Calculated properties

Calculations on Sc$_2$InN$_3$ in P$\bar{3}$m1, no. 164 (-1.2% biaxial strain in the (0001) plane) with LAK yield a volume per atom of 11.9 Å^3/atom.
Calculations on Ag$_2$InBS$_4$ in I$\bar{4}$, no. 82 (+2% biaxial strain in the (001) plane) with r2SCAN+D3(BJ) yield a volume per atom of 20.1 Å^3/atom.
With MS2, we obtain for LiMgAs in F-43m a volume per atom of 19.5 Å^3/atom.
Calculations on MgZn$_4$S$_5$ in R3m, no. 160 with DFT-PBEsol yield a volume per atom of 19.9 Å^3/atom.
Calculations on HfTaWMo in Pm with DFT-r2SCAN yield a volume per atom of 17.5 Å^3/atom.
With DFT-PBEsol, we obtain for CdZnSSe in Cm, no. 8 a volume per atom of 23.4 Å^3/atom.
With r2SCAN+SOC, we obtain for Li$_7$TaO$_6$ in R3, no. 146 (-0.75% biaxial strain in the (11-20) plane) a volume per atom of 9.1 Å^3/atom.
With PET-OMat-S (machine-learned potential), we obtain for ZrNi$_2$Si$_2$ in I4/mmm, no. 139 (-1.5% biaxial strain in the (110) plane) a volume per atom of 13.6 Å^3/atom. When unstrained ZrNi2Si2 (I4/mmm) is measured, the volume is 13.61 Å³/atom (diffraction).